First-principles data

Within DFT (PBEsol), rutile germanium oxide (uniaxial [001] strain of +0.75%) is found to have a lattice parameter a of 4.414 angstrom, a c lattice constant of 2.909 angstrom, a ρ_calc of 6.131 g cm⁻³, an average distance from each atom to its closest neighbor of 1.892 angstrom, a shortest O nearest-neighbour distance of 1.892 angstrom and a longest O–X distance (X = first-shell neighbor) of 1.911 angstrom. Experiment gives unstrained GeO2 (tetragonal, P42/mnm) a = 4.4, c = 2.9 Å and a density of 6.239 g/cm³ (298 K).
B20 CoSi [P213] was studied in r2SCAN meta-GGA, where its volume equals 10.5 Å3/atom.
Within PET-OMAD-S (machine-learned potential), Si2GeSn [P3m1] (uniaxial [11-20] strain of +0.75%) is found to have a volume of 24.1 Å3/atom.
Within PET-OMat-S (machine-learned potential), zinc germanium nitride [Ima2] (at 15 gigapascals) is found to have a volume of 11.5 Å3/atom. When ZnGeN2 (Pna21) at ambient pressure is measured, the volume is 11.40 Å³/atom (diffraction).
Cu2LiP2 [I4/mmm] was studied in DFT (PBEsol), where its ρ × λ parallel to the c axis equals 16.40 10⁻¹⁶ Ω m².
AlTi3Ni4 [Im-3m] was studied in DFT (PBEsol), where its volume equals 12.8 Å3/atom.
Within DFT (PBE), CoRu2Ni [P-6m2] is found to have a magnetic moment of 0.21 Bohr magnetons per atom.
BaSrHfNbO6 [F-43m] was studied in DFT (PBE), where its mean density of states in a window of roughly ±0.2 eV centred on EF equals 0.233 states/eV per atom.
α-cesium tin triiodide [Pm-3m] was studied in DFT (PBE), where its calculated min. direct gap equals 0.384 eV.
Within PBE+D3(BJ), TaNBr [P3m1] (at 1.5 gigapascals) is found to have a volume of 16.7 Å3/atom.
SnBaO2 [P4mm] was studied in rev-vdW-DF2 (remark: doubtful), where its directional harmonic mean hole mass ⟨1/mh*⟩⁻¹ equals 0.868 m_0.
Within DFT (PBEsol), B3ScAl2N6 [P31m] (remark: doubtful) is found to have a directional harmonic mean hole mass ⟨1/mh*⟩⁻¹ of 2.823 m_0.
Within DFT (PBEsol), Pb2Ge3Si7 [Cm] is found to have a volume of 23.1 Å3/atom.
Within PET-OMAD-S (machine-learned potential), CuPt-ordered GaInP2 (under biaxial strain of +2% in the (0001) plane, other dimensions fixed) (remark: without LO-TO splitting) is found to have a highest Γ-point phonon frequency of 330 cm⁻¹. In the lab, unstrained GaInP2 (alloy, F-43m) shows a highest zone-centre phonon of 372 cm⁻¹ (infrared transmission).
Within rev-vdW-DF2, W2NCl8 [P-1] (under biaxial strain of +1% in the (001) plane) is found to have a strain energy Es of 0.027 meV per atom and an average in-plane stress (tensile positive) of 0.209 GPa.
cubic aluminum nitride [F-43m] was studied in optB88-vdW, where its VRH Poisson's ratio equals 0.239, its Vickers hardness (empirical model) equals 18.04 GPa, its polycrystalline longitudinal sound velocity equals 10.49 km s⁻¹, its S-wave velocity of the polycrystalline material equals 6.143 km s⁻¹ and its Debye temperature from elastic constants equals 918.8 K. Measurements on AlN (P63mc) find a Poisson's ratio of 0.238 (ceramic, hot pressed, 1% porosity), a Vickers hardness of 12 GPa (ceramic, hot-pressed), a longitudinal speed of sound of 10.4 km/s and a transverse speed of sound of 6.396 km/s (single crystal, average of measured single-crystal elastic constants). Measurements on AlN (hexagonal, P63mc) find a Debye temperature of 903 K (from elastic constants, from single-crystal elastic constants).
Within DFT (PBEsol), InScYN3 [P3m1] is found to have a formation energy per atom of -1.23 eV atom⁻¹.
beta-Ge3N4 [P63/m] (started as P63/m) was studied in DFT (PBEsol), where its calculated band gap equals 2.12 eV.
MnP-type iron monophosphide (shear strain of +2.25% between the [010] and [001] directions) was studied in PW91 (remark: doubtful), where its mean density of states in a window of roughly ±0.2 eV centred on EF equals 0.284 states/eV per atom.
VTiC2 [R-3m] was studied in DFT (PBE), where its calculated band gap equals 0.00 eV.
Within r2SCAN meta-GGA, MnAl3 [Pm-3m] (remark: doubtful) is found to have a polycrystalline longitudinal sound velocity of 6.359 km s⁻¹, a S-wave velocity of the polycrystalline material of 3.743 km s⁻¹ and a Debye temperature from elastic constants of 502.2 K.
rock-salt SnAs [Fm-3m] was studied in r2SCAN meta-GGA, where its mean density of states in a window of roughly ±0.2 eV centred on EF equals 0.307 states/eV per atom and its mean Fermi velocity ⟨vF⟩ equals 15.10 10⁵ m/s.
RuAl3Ti4 [Im-3m] was studied in DFT (PBE), where its magnetic moment equals 0.00 Bohr magnetons per atom.
Within SCAN, K2TlGaBr6 [Fm-3m] is found to have a calculated min. direct gap of 2.310 eV.
Within PBE0@PBE, calcium fluoride [P4_2/mnm] is found to have a calculated band gap of 9.81 eV. As measured, CaF2 (Fm-3m) has a band gap of 12.0 eV (298 K).
Within r2SCAN meta-GGA, WC-type niobium mononitride [P-6m2] (remark: doubtful: it includes the strain energy of another functional's geometry) is found to have a formation energy per atom of -1.35 eV atom⁻¹. In the lab, NbN (phase not stated) shows a formation enthalpy of -59 kcal/mol (298 K).
TiHfSr2O6 [Amm2] was studied in DFT (PBE) (remark: doubtful: it includes the strain energy of another functional's geometry), where its formation energy per atom equals -3.28 eV atom⁻¹.
aluminium sulphide [Cc] was studied in DFT (PBE), where its ρ_calc equals 2.215 g cm⁻³, its average distance from each atom to its closest neighbor equals 2.238 angstrom, its lattice parameter a equals 11.43 angstrom, its length of lattice vector b equals 6.540 angstrom, its c lattice constant equals 7.067 angstrom and its angle between the a and c axes of the conventional cell equals 121.6 deg. As measured, Al2S3 (wurtzite, P63mc) has a density of 2.55 g/cm³.
Al2CuAg2 [Immm] (under biaxial strain of +0.5% in the (001) plane) was studied in DFT (PBE), where its lattice parameter a equals 2.996 angstrom, its length of lattice vector b equals 3.944 angstrom, its c lattice constant equals 13.54 angstrom, its ρ_calc equals 6.916 g cm⁻³, its average distance from each atom to its closest neighbor equals 2.670 angstrom and its shortest Al nearest-neighbour distance equals 2.612 angstrom.
A sheet of WSSe (-1.5% biaxial strain in its plane) was studied in DFT (PBE), where its strain energy Es equals 7.223 meV per atom and its average in-plane stress σ2D (+ tensile, − compressive) equals -2.552 N/m.
SnFe3 [P6_3/mmc] (spin-unpolarized) was studied in BLYP, where its mean density of states in a window of roughly ±0.2 eV centred on EF equals 3.314 states/eV per atom and its E − EFM (reference started ferromagnetic) equals 497.1 meV per Fe atom.
Within DFT (PBEsol), Pd10YNa [P6/mmm] (uniaxial [0001] strain of +1.6%) is found to have a volume of 17.3 Å3/atom.